At the HSE06 level, Sr2AuCuP2 (P-6m2) (at the lattice parameters of Sr2NiCuP2) shows an electronic DOS in a window of about ±0.2 eV centered on the Fermi energy of 0.170 states/eV per atom. According to r²SCAN, CsCl-type FeAl ([001]–[110] shear strain: +1.5%) has an electronic DOS in a window of about ±0.2 eV centered on the Fermi energy of 1.035 states/eV per atom, an average Fermi velocity of 3.055 10⁵ m/s, a spin polarization near E_F of -82.46 %, a maximum atom-resolved spin moment of 0.894 Bohr magnetons, an E_strain of 0.939 meV per atom and a shearing stress (τ) of 1.421 GPa. Experiment gives unstrained FeAl (Pm-3m) an ordered moment of 0 μB (for Fe). At the LDA level, W5Co (Cmmm) shows an electronic DOS in a window of about ±0.2 eV centered on the Fermi energy of 0.931 states/eV per atom, a spin polarization near E_F of -33.21 % and a maximum atom-resolved spin moment of 1.167 Bohr magnetons. According to r²SCAN, Fe4Co4PtNi (Amm2) (-3% [001] uniaxial strain) has an electronic DOS in a window of about ±0.2 eV centered on the Fermi energy of 0.740 states/eV per atom, a spin polarization near E_F of -68.73 % and a maximum atom-resolved spin moment of 2.955 Bohr magnetons. According to HSE06, ZrNiGe4 (P4/mmm) has an electronic DOS in a window of about ±0.2 eV centered on the Fermi energy of 0.323 states/eV per atom. At the r²SCAN level, TiV2CrC4 (R3m) (+1.5% biaxial strain in the (0001) plane, other dimensions held) shows an electronic DOS in a window of about ±0.2 eV centered on the Fermi energy of 0.550 states/eV per atom, an E_strain of 9.373 meV per atom and a mean in-plane normal stress in the tension-positive convention of 10.59 GPa. According to r²SCAN, Nb2Mo2AgCu3 (P4mm) ((001)-plane biaxial strain: +1.6%, cell clamped out of plane) has an electronic DOS in a window of about ±0.2 eV centered on the Fermi energy of 0.746 states/eV per atom, an E_strain of 8.851 meV per atom and a mean in-plane normal stress in the tension-positive convention of 5.940 GPa. At the vdW-DF-C09 level, Ti3S2Te4 (P3m1) shows an electronic DOS in a window of about ±0.2 eV centered on the Fermi energy of 0.451 states/eV per atom. According to PBEsol, Ag2As2SeS5 (Cm) (P = 3 GPa) has an electronic DOS in a window of about ±0.2 eV centered on the Fermi energy of 0.419 states/eV per atom. At the LDA level, Ir3Zn4 (R-3m) shows an electronic DOS in a window of about ±0.2 eV centered on the Fermi energy of 0.652 states/eV per atom. According to BEEF-vdW, Ba5AuZn4 (P4/mmm) has an electronic DOS in a window of about ±0.2 eV centered on the Fermi energy of 0.918 states/eV per atom. According to MS1, V3MoN2 (P3m1) has an electronic DOS in a window of about ±0.2 eV centered on the Fermi energy of 0.593 states/eV per atom. At the r²SCAN level, Ta7Pt (I4/mmm) shows an electronic DOS in a window of about ±0.2 eV centered on the Fermi energy of 0.679 states/eV per atom. According to rev-vdW-DF2, WNb2S3Se3 (P3m1) has an electronic DOS in a window of about ±0.2 eV centered on the Fermi energy of 0.541 states/eV per atom. At the SCAN+rVV10 level, BaSb (Fm-3m) shows an electronic DOS in a window of about ±0.2 eV centered on the Fermi energy of 1.537 states/eV per atom, an average Fermi velocity of 3.725 10⁵ m/s and an energy per atom referenced to the P-62m structure of 357.4 meV per atom. According to PBEsol, Fe6NO (R-3) has an electronic DOS in a window of about ±0.2 eV centered on the Fermi energy of 0.968 states/eV per atom, a spin polarization near E_F of -33.13 %, a G_H of 88.17 GPa, a Hill-averaged Young's modulus of 227.4 GPa, an elastic stiffness c11 of 300.4 GPa and an elastic stiffness c12 of 131.0 GPa. According to HSEsol+SOC, TaSe2 (Fmm2) ((010) biaxial strain, ε = -1%) has an electronic DOS in a window of about ±0.2 eV centered on the Fermi energy of 0.487 states/eV per atom and an average Fermi velocity of 3.915 10⁵ m/s. At the MVS level, CoPd2Zn (P4mm) ((001) biaxial strain, ε = -0.75%) shows an electronic DOS in a window of about ±0.2 eV centered on the Fermi energy of 0.617 states/eV per atom, an average Fermi velocity of 3.721 10⁵ m/s, a spin polarization near E_F of -47.24 % and a maximum atom-resolved spin moment of 1.935 Bohr magnetons. According to PBEsol, Fe4Pt5Ni (P4/mmm) (P = 3 GPa) has an electronic DOS in a window of about ±0.2 eV centered on the Fermi energy of 0.889 states/eV per atom, a spin polarization near E_F of -25.19 % and a maximum atom-resolved spin moment of 2.825 Bohr magnetons. According to TASK, Nb2Ti3V4 (P-3m1) has an electronic DOS in a window of about ±0.2 eV centered on the Fermi energy of 1.169 states/eV per atom. According to r²SCAN, CaTl2Bi2 (Cmcm) (remark: doubtful: it relaxed to a cell whose proportions differ from the given one's by over 8%) has an electronic DOS in a window of about ±0.2 eV centered on the Fermi energy of 0.432 states/eV per atom and an energy per atom referenced to the P63/mmc structure of -66.93 meV per atom. At the HSE06 level, RuCo6Ag3 (P3m1) shows an electronic DOS in a window of about ±0.2 eV centered on the Fermi energy of 0.317 states/eV per atom, a spin polarization near E_F of -26.11 % and a maximum atom-resolved spin moment of 2.346 Bohr magnetons. At the PBEsol level, In2O (P-3m1) shows an electronic DOS in a window of about ±0.2 eV centered on the Fermi energy of 0.201 states/eV per atom, an average Fermi velocity of 6.702 10⁵ m/s, an elastic stiffness c11 of 81.86 GPa, an elastic stiffness c12 of 28.25 GPa, an elastic stiffness c13 of 15.72 GPa and an elastic stiffness c33 of 37.75 GPa. According to PBEsol, Ru2Co4Cu (R3m) has an electronic DOS in a window of about ±0.2 eV centered on the Fermi energy of 1.307 states/eV per atom, a spin polarization near E_F of -24.27 % and a maximum atom-resolved spin moment of 1.619 Bohr magnetons. At the PBEsol level, Cr3Co (Pm-3n) shows an electronic DOS in a window of about ±0.2 eV centered on the Fermi energy of 1.452 states/eV per atom, a spin polarization near E_F of -9.13 %, a G_H of 130.8 GPa, a Hill-averaged Young's modulus of 338.9 GPa, an elastic stiffness c11 of 511.3 GPa and an elastic stiffness c12 of 158.8 GPa. At the OFR2 level, Nb2Pt7 (C2/m) shows an electronic DOS in a window of about ±0.2 eV centered on the Fermi energy of 0.792 states/eV per atom. According to PBEsol, CrNiCo4Al2 (R-3m) has an electronic DOS in a window of about ±0.2 eV centered on the Fermi energy of 1.016 states/eV per atom, a spin polarization near E_F of 30.00 % and a maximum atom-resolved spin moment of 1.355 Bohr magnetons. At the r²SCAN level, Co3Si (P6_3/mmc) shows an electronic DOS in a window of about ±0.2 eV centered on the Fermi energy of 0.906 states/eV per atom. According to PBEsol, Cu4Si (I4/m) (+0.5% uniaxial strain along [110]) has an electronic DOS in a window of about ±0.2 eV centered on the Fermi energy of 0.259 states/eV per atom, an E_strain of 0.139 meV per atom and a tension-positive uniaxial stress of 0.724 GPa. At the MVS level, V3GeSi5 (I4mm) shows an electronic DOS in a window of about ±0.2 eV centered on the Fermi energy of 0.363 states/eV per atom. According to LDA, YSe (F-43m) has an electronic DOS in a window of about ±0.2 eV centered on the Fermi energy of 0.625 states/eV per atom, an average Fermi velocity of 5.066 10⁵ m/s, a G_H of 5.85 GPa, a Hill-averaged Young's modulus of 17.00 GPa, a ν_VRH of 0.453 and a polycrystalline longitudinal sound velocity of 3.858 km s⁻¹. According to WC, ZrSe (P6_3/mmc) has an electronic DOS in a window of about ±0.2 eV centered on the Fermi energy of 0.362 states/eV per atom and an average Fermi velocity of 3.781 10⁵ m/s.